First-principles data

SrNbSbS6 (P312), +3% uniaxial strain along [0001] by LDA -> a-axis length 6.367 angstrom, lattice constant c 6.276 angstrom, density 3.728 g/cm^3, mean nearest-neighbour distance 2.488 angstrom, minimum first-shell distance around S 2.418 angstrom, d_max from S to its first coordination shell 2.494 angstrom
Al2PAs (R3m), -1.5% uniaxial strain along [11-20] by RPBE -> calculated bandgap 1.36 eV
monoclinic TaNbV2O10 (Pm, monoclinic), shear strain of +3.38% between the [010] and [100] directions by PBE -> calculated Eg^dir 1.864 eV
hexagonal Al2O3 (alumina) (P61, hexagonal) by PBE -> V/N 12.5 Å3/atom; vs lab value: Al2O3 (R-3c): volume 8.47 Å³/atom (diffraction)
monoclinic ordered MoS1.25Te0.75 (Pm, monoclinic), uniaxial strain ∥ [010]: +3%, transverse dimensions constant by LDA (remark: doubtful: the gap is so narrow that the bands may be crossed or inverted) -> calculated bandgap 0.10 eV
monoclinic In2GaAl3N6 (Cm, monoclinic), under biaxial strain of -1.5% in the (001) plane by PBEsol -> d_max from N to its first coordination shell 2.155 angstrom, strain along the (001) plane normal 1.261 %
tetragonal BaTiO3 (P4mm), +2% uniaxial strain along [100], other dimensions held by SevenNet-l3i5 (machine-learned potential) (remark: without LO-TO splitting) -> highest Γ-point phonon frequency 565 cm^-1; vs lab value: unstrained BaTiO3 (P4mm): highest zone-centre phonon 515 cm⁻¹ (single crystal, Raman)
orthorhombic Mo2Co3Ni3 (Pmmm, orthorhombic) by PBEsol -> a-axis length 3.486 angstrom, unit-cell parameter b 3.648 angstrom, lattice constant c 7.112 angstrom, density 10.00 g/cm^3, mean nearest-neighbour distance 2.487 angstrom